Calculations on RuPd3GeSi3 (R3) with DFT-PBEsol yield a mean atomic volume of 13.8 Å³/atom. With DFT-PBEsol, we obtain for Ga8P7Sb (#121) ((001) biaxial strain, ε = +0.8%) a mean atomic volume of 21.2 Å³/atom. Calculations on TiZr3S8 (#166) (1 GPa) with r2SCAN+D3(BJ) yield a mean atomic volume of 21.7 Å³/atom. With DFT-PBEsol, we obtain for Sr3In2SnGe (Imm2) a mean atomic volume of 31.4 Å³/atom. With DFT-PBEsol, we obtain for InCu2Y2 (#127) (+1.6% uniaxial deformation along [110]) a mean atomic volume of 20.5 Å³/atom. With DFT (LDA), we obtain for BaCaF2 (R-3m) a mean atomic volume of 24.0 Å³/atom. In experiments on RbVBr3 (P63/mmc), the volume is 29.85 Å³/atom (diffraction). Calculations on RbVBr3 (P63/mmc) with PET-OMat-S (machine-learned potential) yield a mean atomic volume of 32.5 Å³/atom. With PET-MAD-S 1.6 (machine-learned potential), we obtain for CuAu2SbS4 (#121) a mean atomic volume of 21.9 Å³/atom. Calculations on Cu3Nb2Ti2 (#156) with HISS yield a mean atomic volume of 14.9 Å³/atom. When unstrained CuGaO2 (Pna21) is measured, the volume is 11.90 Å³/atom (293 K, diffraction). Calculations on CuGaO2 (Pna21) (-0.8% biaxial strain in the (010) plane) with MACE-MPA-0 (machine-learned potential) yield a mean atomic volume of 12.3 Å³/atom. Calculations on CdAu2GeTe4 (#121) with DFT-PBEsol yield a mean atomic volume of 31.2 Å³/atom. With DFT-r2SCAN, we obtain for Zn5HgSe2Te4 (#156) a mean atomic volume of 27.7 Å³/atom. Calculations on PbSi2C2 (R3m) with r2SCAN+rVV10 yield a mean atomic volume of 15.1 Å³/atom. With PET-MAD-S 1.6 (machine-learned potential), we obtain for HgSiCl6 (R-3) a mean atomic volume of 22.6 Å³/atom. As measured, unstrained AlAgO2 (P63/mmc) has a volume of 11.09 Å³/atom (diffraction). With DFT-r2SCAN, we obtain for AlAgO2 (#194) ((11-20) biaxial strain, ε = -1.2%) a mean atomic volume of 10.8 Å³/atom. Experiment gives ZnP2 (P41212) a volume of 19.99 Å³/atom (diffraction). With DFT (LDA), we obtain for ZnP2 (#160) a mean atomic volume of 15.0 Å³/atom. Calculations on In3Lu4Ga (P4/mmm) with DFT-r2SCAN yield a mean atomic volume of 23.7 Å³/atom. Calculations on SnSi4Ge4C (Cm) with PET-OMat-S (machine-learned potential) yield a mean atomic volume of 20.4 Å³/atom. Calculations on Cu5Ru3Ti8 (#99) with DFT-PBEsol yield a mean atomic volume of 14.0 Å³/atom. Calculations on Sn3Y (#63) (2 GPa) with DFT-HSE06 yield a mean atomic volume of 25.7 Å³/atom. With PET-OMAD-S (machine-learned potential), we obtain for Ga2AuCuLa (#119) a mean atomic volume of 19.1 Å³/atom. With DFT-PBEsol, we obtain for Cu2SiSe3 (#9) a mean atomic volume of 20.4 Å³/atom. Calculations on AgW2Ta (#225) with OFR2 yield a mean atomic volume of 16.4 Å³/atom. Calculations on SnPb3Se3Te (#38) with WC yield a mean atomic volume of 29.7 Å³/atom. With optB88-vdW, we obtain for La2CoPtC (P4/mmm) a mean atomic volume of 20.3 Å³/atom. With MEAM (force field), we obtain for Co2Fe2Mn3 (#160) ((0001) biaxial strain, ε = +1%) a mean atomic volume of 11.9 Å³/atom. In experiments on AgInSe2 (I-42d), the volume is 27.27 Å³/atom (diffraction). Calculations on AgInSe2 (Pm) (Pm order with 67% unlike pairs) with MACE-MPA-0 (machine-learned potential) yield a mean atomic volume of 29.1 Å³/atom. With HISS+SOC, we obtain for Ta4Ga3Al (Pmm2) (+1.5% uniaxial strain along [001]) a mean atomic volume of 16.2 Å³/atom. Calculations on CaCd3O4 (#65) with DFT-PBEsol yield a mean atomic volume of 13.1 Å³/atom. With PET-OMat-S (machine-learned potential), we obtain for Tl2ScLuSe4 (#10) a mean atomic volume of 27.5 Å³/atom. With rVV10, we obtain for CdSnO2 (Imma) a mean atomic volume of 17.9 Å³/atom. Calculations on MgCdTe2 (Amm2) (+1% uniaxial strain along [010]) with DFT-PBEsol yield a mean atomic volume of 33.8 Å³/atom.